First-principles data

* orthorhombic V3Cr7W2 (space group Immm, no. 71): DFT-PBEsol volume per atom 12.3 A^3/atom
* rhombohedral Ag3AuS2 (space group R32, no. 155): hybrid DFT (HSE06) calculated E_g^dir 2.493 eV
* orthorhombic NaBiTi2O6 (space group Pmm2, no. 25): DFT-PBEsol (remark: doubtful: it relaxed to a cell whose proportions differ from the given one's by over 8%) E_f -2.51 eV atom⁻¹
* Si4Ge3Sn (space group Cm): DFT-PBEsol (remark: without LO-TO splitting) highest phonon wavenumber at q = 0 (without LO–TO splitting) 489 cm-1
* orthorhombic ordered Sn0.5Ge0.4Si0.1 (space group Imm2, no. 44), at a pressure of 4 GPa: r2SCAN+SOC volume per atom 26.6 A^3/atom
* YAg2Zn2 (space group I4/mmm), +2.4% biaxial strain in the (110) plane, other dimensions held: DFT (r2SCAN) DOS within ~0.2 eV of E_F 0.507 states/eV per atom, elastic strain energy 13.10 meV/atom, mean in-plane stress σ_∥ (positive = tensile) 4.282 GPa
* rhombohedral Ba2LaRuO6 (space group R-3, no. 148), +0.75% (0001) biaxial strain: hybrid DFT (HSE06) (remark: not the ground state) volume per atom 15.6 A^3/atom; vs experiment: unstrained Ba2LaRuO6 (P-1): volume = 15.59 Å³/atom (diffraction)
* tetragonal TaVSn2 (space group I4mm, no. 107): HSE03 calculated electronic band gap 0.00 eV
* A15 Nb3Rh, -2% (111) biaxial strain: hybrid DFT (HSE06) softest optical mode frequency at q = 0 (negative if unstable) 111.3 cm-1
* trigonal Li3LaBi2 (space group P-3m1, no. 164): DFT-PBEsol (remark: without LO-TO splitting) highest phonon wavenumber at q = 0 (without LO–TO splitting) 358 cm-1
* trigonal ordered In0.25Al0.75P (space group P3m1, no. 156): DFT (r2SCAN) E_f -0.63 eV atom⁻¹
* B2CS (space group I-42d): hybrid DFT (HSE06) calculated E_g^dir 2.237 eV, directionally averaged hole effective mass (harmonic mean) 0.325 m₀
* cubic Mn3Ga (space group Fm-3m, no. 225): DFT-PBEsol volume per atom 11.6 A^3/atom
* tetragonal SrAuSn3 (space group I4mm, no. 107): DFT-PBEsol calculated electronic band gap 0.00 eV
* cubic Rb2PdCuCl6 (space group Fm-3m, no. 225): DFT (LDA) DOS within ~0.4 eV of E_F 0.229 states/eV per atom
* rhombohedral RbK2LaBr6 (space group R3, no. 146), -0.5% (0001) biaxial strain: DFT-PBEsol elastic strain energy 0.118 meV/atom, mean in-plane stress σ_∥ (positive = tensile) -0.093 GPa
* monoclinic Fr2Na3I2Cl3 (space group Cm, no. 8): DFT (r2SCAN) ε(0) 6.2
* cubic ScHfRuCu (space group F-43m, no. 216): DFT-PBEsol B_0 152 GPa
* cubic MgScPdNi (space group F-43m, no. 216): HISS elastic constant C44 43.88 GPa, Poisson's ratio (Voigt–Reuss–Hill average) 0.362, longitudinal wave velocity of the polycrystalline aggregate 4.937 km s⁻¹, polycrystalline shear wave velocity 2.293 km s⁻¹, elastic Debye temperature θ_D 305.6 K
* monoclinic ordered CuGaS0.5Te1.5 (space group C2, no. 5), under +3.6% shear between [100] and [010]: hybrid DFT (HSE06) calculated electronic band gap 1.39 eV
* orthorhombic Li2MgBr2Cl2 (space group Cmmm, no. 65): BLYP (remark: doubtful: it includes the strain energy of another functional's geometry) ΔE_mix vs. Cmmm Li2MgBr4 and Cmmm Li2MgCl4 10.32 meV/atom
* orthorhombic La2Y2O4TeSe (space group Amm2, no. 38), -2% (001) biaxial strain: MACE-MPA-0+D3(BJ) (machine-learned potential) elastic strain energy 9.994 meV/atom, mean in-plane stress σ_∥ (positive = tensile) -4.260 GPa
* Ga2SeS (space group R3m), +1% uniaxial strain along [1-100]: DFT (LDA) volume per atom 22.2 A^3/atom
* hexagonal ordered Ti2Ga0.5In0.5 (space group P-6m2, no. 187): LAK DOS within ~0.2 eV of E_F 1.027 states/eV per atom